* Ga1 Sb1, at 3 gigapascals: GGA-PBEsol c44 42.69 GPa, Poisson's ratio νH in the Hill approximation 0.287, longitudinal sound velocity vl (polycrystalline) 4.344 km s⁻¹, isotropic aggregate VS 2.373 km s⁻¹, Debye temperature from elastic constants 262.2 K; vs experiment: Ga1 Sb1 (F-43m) at ambient pressure: C44 = 43.3 GPa (single crystal, 298 K, adiabatic), longitudinal speed of sound = 4.26 km/s (298 K), transverse speed of sound = 2.52 km/s; Ga1 Sb1 (sphalerite, F-43m) at ambient pressure: Poisson's ratio = 0.3; Ga1 Sb1 (zincblende, F-43m) at ambient pressure: Debye temperature = 266 K (300 K)
* Be1 S2 Zn1 (P6₃mc, #186): DFT-LDA (remark: doubtful: it includes the strain energy of another functional's geometry) E_f -1.0 eV atom⁻¹
* 3R-CaSi2 (R-3m), +2.4% uniaxial strain along [11-20], other dimensions held: r²SCAN average DOS within approximately ±0.2 eV of the Fermi level 0.187 states/eV per atom, Fermi velocity averaged over the Fermi surface 4.208 10⁵ m/s, direction-averaged Drude plasma frequency 2.165 eV, product of resistivity and electron mean free path, averaged over directions 52.11 10⁻¹⁶ Ω m², total energy per atom referenced to zero strain 5.158 meV/atom, axial stress under uniaxial loading (tensile positive) 3.040 GPa
* Ga2 Li1 Pt1 (Fm3̄m, #225): GGA-PBEsol (remark: without LO-TO splitting) highest Γ-point phonon frequency 351 cm⁻¹
* Al1 Ga1 In1 N3 (P3m1, #156): LAK conduction-band effective mass 0.18 mₑ
* V (Im-3m): MEAM (force field) average volume per atom 14 Å³ per atom; vs experiment: volume = 13.83 Å³/atom (298 K, diffraction)
* Al2 In1 N3 (P3m1, #156): PET-OMAD-S (machine-learned potential) average volume per atom 12 Å³ per atom
* HfSiC2 (R3m), +0.5% biaxial strain in the (0001) plane: GGA-PBEsol total energy per atom referenced to zero strain 0.556 meV/atom, average of the two in-plane principal stresses (tension taken as positive) 1.647 GPa